{"formula": "VMn2BiO7", "sg": "Cm", "case": "+2% biaxial strain in the (001) plane", "xc": "PBE+U", "calculated energy band gap [eV]": 0.7}
{"formula": "TaCrO4", "sg": "I4_1md", "case": "+3% biaxial strain in the (001) plane, other dimensions held", "experiment": "unstrained TaCrO4 (alloy, P42/mnm): band gap = 2.82 eV (UV-vis diffuse reflectance)", "xc": "PBE", "calculated energy band gap [eV]": 1.2}
{"formula": "anti-NiAs-type NbN", "experiment": "volume = 10.55 Å³/atom (diffraction)", "xc": "PET-OMat-S (machine-learned potential)", "V/N [A^3/atom]": 11}
{"formula": "Zn2CdMg3O6", "sg": "P3m1", "xc": "PBE", "lattice constant a [angstrom]": 3.343, "length of lattice vector c [angstrom]": 16.11, "theoretical density [g/cm3]": 4.388, "mean nearest-neighbour (NN) spacing [angstrom]": 2.010, "shortest Cd–neighbor distance in the first coordination shell [angstrom]": 2.163, "first-shell Cd bond distance (max.) [angstrom]": 2.264}
{"formula": "ZrS2", "case": "sheet, +4% uniaxial strain along a shortest lattice vector", "xc": "GFN1-xTB (tight binding)", "E_strain [meV per atom]": 9.161, "uniaxial stress (tension positive) [N/m]": 1.752}
{"formula": "BiAuBa", "sg": "P6_3/mmc", "experiment": "volume = 31.84 Å³/atom (diffraction)", "xc": "r2SCAN", "V/N [A^3/atom]": 33}
{"formula": "Rb3CuO2", "sg": "R-3c", "case": "+2.25% shear strain between [0001] and [11-20]", "xc": "PET-OMAD-S (machine-learned potential)", "E_strain [meV per atom]": 0.379, "stress in shear [GPa]": 0.234}
{"formula": "Al2GaAs3", "sg": "I-4m2", "xc": "GFN1-xTB (tight binding)", "incompressibility [GPa]": 63}
{"formula": "GaN", "sg": "P-6m2", "experiment": "GaN (P63mc): volume = 11.52 Å³/atom (diffraction)", "xc": "GFN1-xTB (tight binding)", "V/N [A^3/atom]": 12}
{"formula": "Mo2CSi", "sg": "R-3m", "xc": "PBE", "electronic DOS in a window of about ±0.2 eV centered on the Fermi energy [states/eV per atom]": 0.755, "avg. Fermi velocity vF [10⁵ m/s]": 3.949}
{"formula": "Bi2LiCsO6", "sg": "R32", "xc": "PBEsol", "V/N [A^3/atom]": 15}
{"formula": "PdPtTe2Se2", "sg": "Pm", "case": "+1.2% uniaxial strain along [010]", "xc": "LAK", "electronic DOS in a window of about ±0.2 eV centered on the Fermi energy [states/eV per atom]": 0.364}
{"formula": "Nb2SrLi2O7", "sg": "I4/mmm", "case": "+1% biaxial strain in the (001) plane", "experiment": "unstrained Nb2SrLi2O7 (I4/mmm): volume = 11.76 Å³/atom (diffraction)", "xc": "PET-OMat-S (machine-learned potential)", "V/N [A^3/atom]": 12}
{"formula": "Ti2C", "sg": "Fd-3m", "case": "+1% biaxial strain in the (001) plane, other dimensions held", "xc": "PBEsol", "electronic DOS in a window of about ±0.4 eV centered on the Fermi energy [states/eV per atom]": 0.528, "E_strain [meV per atom]": 2.497, "mean in-plane stress σ∥ (positive = tensile) [GPa]": 3.169}
{"formula": "TiHf2NbO8", "sg": "P2", "case": "-1.5% uniaxial strain along [010]", "xc": "vdW-DF-cx", "highest spin magnetic moment among all atomic sites [Bohr magnetons]": 0.404}
{"formula": "B2AlSb3", "sg": "P3m1", "xc": "SCAN", "remark": "doubtful", "electronic DOS in a window of about ±0.4 eV centered on the Fermi energy [states/eV per atom]": 0.098}
{"formula": "NiBa2B6O12", "sg": "R-3", "xc": "PBEsol", "magnetic moment per atom [Bohr magnetons per atom]": 0.1}
{"formula": "NiCo2Fe2", "sg": "R3m", "case": "-4.5% biaxial strain in the (0001) plane", "xc": "SevenNet-0 (machine-learned potential)", "V/N [A^3/atom]": 10}
{"formula": "NbTaY2O8", "sg": "P2", "case": "at 4 GPa", "xc": "GLLB-SC", "remark": "doubtful: the k-points may have missed a band edge, or a crossing of bands", "effective mass of electrons [mₑ]": 5.04}
{"formula": "NiNaKF4", "sg": "Fmm2", "case": "at 5 GPa", "xc": "PBE", "highest spin magnetic moment among all atomic sites [Bohr magnetons]": 1.560}
{"formula": "Li4Cl3Br", "sg": "C2/m", "xc": "MACE-MPA-0 (machine-learned potential)", "heat of formation [eV atom⁻¹]": -1.8}
{"formula": "HSnPO3", "case": "two-dimensional structure, +2.25% uniaxial strain in its plane, at right angles to a shortest lattice vector, other dimensions held", "xc": "HSE06@PBE", "calculated smallest valence-to-conduction band gap at the same k-point [eV]": 5.354}
{"formula": "hcp Au", "sg": "P63/mmc", "experiment": "volume = 17.77 Å³/atom (diffraction)", "xc": "PET-MAD-S 1.6 (machine-learned potential)", "V/N [A^3/atom]": 18}
{"formula": "NbTaC2", "sg": "P-6m2", "case": "at 10 GPa", "xc": "PBEsol", "electronic DOS in a window of about ±0.2 eV centered on the Fermi energy [states/eV per atom]": 0.425, "avg. Fermi velocity vF [10⁵ m/s]": 6.187}